Computed values

compound & symmetry & functional & volume [Å³ per atom] & experiment \\
\hline
Hf₂TiN₂ & C2/m, no. 12 & r2SCAN meta-GGA & 13.0 & - \\
K₂MgH₄ & I4/mmm, no. 139 & HSE06 hybrid DFT & 15.7 & volume = 15.82 Å³/atom (diffraction) \\
Ca₃InTe₄ & Pm3̄m, no. 221 & r2SCAN meta-GGA & 32.1 & - \\
Sm₆Ni₁₅As₁₀ & P6₃/m, no. 176 & r2SCAN+rVV10 & 15.4 & - \\